First-principles data

compound; space group; case; method; remark; result; observed
CdMgSe2; Amm2; +1% (100) biaxial strain, out-of-plane dimension fixed; DFT-HSE06; -; "calculated minimum direct energy gap 2.297 eV; median energy of optical transitions 6.681 eV; strain energy per atom 0.643 meV per atom; average in-plane stress (σxx + σyy)/2 (tensile > 0) 0.488 GPa"; -
Mn5SeTe4; I-4m2; -; TM; "not the ground state; doubtful: the gap is so narrow that the bands may be crossed or inverted"; calculated E_gap 0.12 eV; -
Cu3KRb2As2; R-3m; -; DFT-PBEsol; -; formation energy -0.23 eV atom⁻¹; -
HgCo2RhSc4; R-3m; -2.4% isotropic strain within the (0001) plane; DFT-PBEsol; -; lattice strain perpendicular to the (0001) planes 2.850 %; -
ZrNiGe4; P4/mmm; -1% biaxial strain in the (001) plane; DFT-r2SCAN; -; calculated E_gap 0.00 eV; -
Al3AgCo2; P3m1; -; DFT-PBEsol; -; "density ρ 6.040 g/cm3; mean nearest-neighbour distance 2.576 Å; unit-cell parameter a 2.735 Å; c 13.01 Å; ⟨dNN⟩ (Ag site, 12-fold coordination) 2.752 Å"; -
BiFeO3; P4mm; +3% uniaxial strain along [100], other dimensions held; optB88-vdW; -; magnetic moment 0.00 μ_B/atom; BiFeO3 (perovskite): saturation moment per atom = 0.01 μB (in a saturating field, 5 K, weak ferromagnetism of canted antiferromagnet, epitaxial film, SQUID magnetometry)
PtLa4Se3; Cmmm; -; SCAN; -; density of electronic states g(E) within roughly 0.2 eV on either side of the Fermi level 0.685 states/eV per atom; -
Ta2Cr3Fe; R-3m; -; DFT-PBEsol; -; "density of electronic states g(E) within roughly 0.2 eV on either side of the Fermi level 1.345 states/eV per atom; spin polarization P close to the Fermi level 19.44 %; largest atomic spin magnetic moment 1.032 μB"; -
CuBa2O3; Immm; +3.6% isotropic strain within the (001) plane; DFT-r2SCAN; -; "unit-cell parameter a 3.934 Å; unit-cell parameter b 4.264 Å; c 12.74 Å; density ρ 5.999 g/cm3; mean nearest-neighbour distance 2.179 Å; shortest bond length from O to its first coordination sphere 1.895 Å"; -
CsGeBr3; P4/mmm; -; DFT-PBEsol; doubtful: the k-mesh, or the interpolation on it, may be too coarse; "photon energy at which the absorption coefficient reaches 10 μm⁻¹ 1.460 eV; reflectance R at λ = 589 nm 29.56 %; refractive index n (λ = 589 nm) 2.867; absorption index k at 589 nm 1.152"; -
CdMgCs4Ge2; C2/m; using the Cs4MgCdPb2 cell parameters; DFT-PBEsol; -; "polycrystalline shear modulus in the Voigt-Reuss-Hill approximation 2.82 GPa; E_Hill 7.25 GPa; VRH Poisson's ratio 0.288; speed of sound (longitudinal, polycrystalline) 1.602 km s⁻¹; polycrystalline shear wave velocity 0.874 km s⁻¹; Debye temperature (elastic) 81.11 K"; -
BiAl2Rb2AsH2; Pm; -1.6% [010] uniaxial strain; DFT-HSE06; -; "longest Al–neighbour distance in the first coordination sphere 1.661 Å; average Poisson strain 0.401 %"; -
USbAs; P4/nmm; -; DFT-PBEsol; -; lowest zone-center optical phonon frequency (negative if imaginary) 50.59 cm⁻¹; -
VS (vanadium(II) sulfide); Pnma; -; DFT-PBEsol; -; cell volume per atom 13.1 Å3/atom; volume = 14.11 Å³/atom (diffraction)
B19 PtV; -; -; MEAM (force field); -; cell volume per atom 14.0 Å3/atom; PtV (P4/mmm): volume = 14.08 Å³/atom (diffraction)
GaMo4Te4Se4; F-43m; +0.75% isotropic strain within the (001) plane; TM; doubtful: the smearing may have much effect on the result; "spin polarization P close to the Fermi level -12.62 %; largest atomic spin magnetic moment 0.198 μB"; -
Hf2SrBaO6; R3m; using the BaSrTi2O6 cell parameters; DFT-HSE06; -; conduction-band effective mass 0.41 m0; -
MnMgO3; Cmcm; -; DFT-HSE06; not the ground state; largest atomic spin magnetic moment 2.717 μB; MnMgO3 (R-3): ordered moment = 2.527 μB (for Mn, 3 K, powder neutron diffraction)
As2Se3 (diarsenic triselenide); Pnma; -; r2SCANh; -; calculated minimum direct energy gap 1.453 eV; As2Se3 (phase not stated): smallest direct gap = 2.0 eV (single crystal, 300 K, optical absorption)
In3Rh4Sc; Pmmm; -3% [010] uniaxial strain; DFT-PBEsol; -; cell volume per atom 16.1 Å3/atom; -
Mn2LuBaO6; P4/mmm; -; DFT-HSE06; -; calculated E_gap 0.00 eV; -
Li2HgGeS2Se2; Fmm2; -; revTPSS; doubtful; direction-averaged hole mass mh (harmonic mean) 0.530 m0; -
C5FeS5; C2/c; -; MGGAC; -; conduction-band effective mass 4.54 m0; -